Simulation summary

We ran r2SCAN+rVV10 on GdIn₁₃Se₂₁ (space group P3) and found that its bulk elastic modulus is 35 GPa. When CuAg₅ (space group C2/m) is calculated with r2SCAN meta-GGA, the bulk elastic modulus is 110 GPa. When AcTeF (space group P6₃/mmc) is calculated with r2SCAN meta-GGA, the bulk elastic modulus is 68 GPa. We ran r2SCAN+U+rVV10 on MoSiO₂(PO₄) (space group C2/c) and found that its bulk elastic modulus is 82 GPa. When MoRe2As7 (space group I4/mmm) is calculated with r2SCAN+rVV10, the bulk elastic modulus is 175 GPa. When lithiotantite (LiTa₃O₈) is calculated with r2SCAN meta-GGA, the bulk elastic modulus is 120 GPa. When LiBa₂Sr₄CuZnSc₄O₁₀Te₄ (space group C222) is calculated with r2SCAN meta-GGA, the bulk elastic modulus is 80 GPa. We ran r2SCAN meta-GGA on CoPtP (space group Pnma) and found that its bulk elastic modulus is 158 GPa. When AlSiAsO₆ (space group P4₂nm) is calculated with r2SCAN meta-GGA, the bulk elastic modulus is 265 GPa. When ScTiN2 (space group P4/nmm) is calculated with r2SCAN meta-GGA, the bulk elastic modulus is 248 GPa. When Ta₄Co₃Au₂ (space group I4/mmm) is calculated with r2SCAN meta-GGA, the bulk elastic modulus is 200 GPa. When Ag₃MgAl₃S₇ (space group R3) is calculated with r2SCAN meta-GGA, the bulk elastic modulus is 67 GPa. When ZrSnS3 (space group Pnma) is calculated with r2SCAN+rVV10, the bulk elastic modulus is 33 GPa. We ran r2SCAN+rVV10 on K₄YBi₃S₈ (space group R-3m) and found that its bulk elastic modulus is 50 GPa. When Sc₂NbAlC₂ (space group P6₃/mmc) is calculated with r2SCAN meta-GGA, the bulk elastic modulus is 135 GPa. We ran r2SCAN meta-GGA on Fe8AuAl (space group P4/mmm) and found that its bulk elastic modulus is 163 GPa. When Ba₂TiO₃(O₂) (space group P2₁2₁2₁) is calculated with r2SCAN meta-GGA, the bulk elastic modulus is 68 GPa. We ran r2SCAN meta-GGA on Ti₃GeSiN₆ (space group P2₁/m) and found that its bulk elastic modulus is 116 GPa. When EuAg23MgAl7F48 (space group P1) is calculated with r2SCAN meta-GGA, the bulk elastic modulus is 66 GPa. We ran r2SCAN meta-GGA on HfTi₂Ru₂Ir (space group P-3m1) and found that its bulk elastic modulus is 225 GPa. We ran r2SCAN+D4 on WTe₂ (space group R3m) and found that its bulk elastic modulus is 37 GPa. We ran r2SCAN+rVV10 on RbPd₂Ge₂ (space group I4/mmm) and found that its bulk elastic modulus is 34 GPa. We ran r2SCAN meta-GGA on Tl₃Al₅O₁₂ (space group Ia-3d) and found that its bulk elastic modulus is 161 GPa. We ran DFT (PBEsol) on Sr₂ThIr₈PbGe₆Si₂ (space group P4/mmm) and found that its bulk elastic modulus is 134 GPa. When Li₅IrSn₂ (space group P-4m2) is calculated with r2SCAN meta-GGA, the bulk elastic modulus is 50 GPa. When SrCaBN₂Cl (space group Pnma) is calculated with r2SCAN meta-GGA, the bulk elastic modulus is 63 GPa. We ran r2SCAN+rVV10 on Ta₂SiTe₄ (space group P-1) and found that its bulk elastic modulus is 42 GPa. When RhAuAl2 (space group Cmme) is calculated with r2SCAN meta-GGA, the bulk elastic modulus is 175 GPa. When Ni₂InSn₂Sb (space group R-3m) is calculated with DFT (PBEsol), the bulk elastic modulus is 95 GPa. We ran r2SCAN+U on CoV₂O₄ (space group I4₁/amd) and found that its bulk elastic modulus is 187 GPa. In the lab, CoV2O4 (cubic normal spinel, paramagnetic, Fd-3m) shows a bulk modulus of 178.5 GPa (powder, 295 K, synchrotron XRD in diamond anvil cell). We ran r2SCAN meta-GGA on Ta (space group P6/mmm) and found that its bulk elastic modulus is 192 GPa. Experimentally, Ta (Im-3m) has a bulk modulus of 190 GPa (adiabatic). We ran r2SCAN meta-GGA on Mn₂FeN₃ (space group I4/mmm) and found that its bulk elastic modulus is 204 GPa.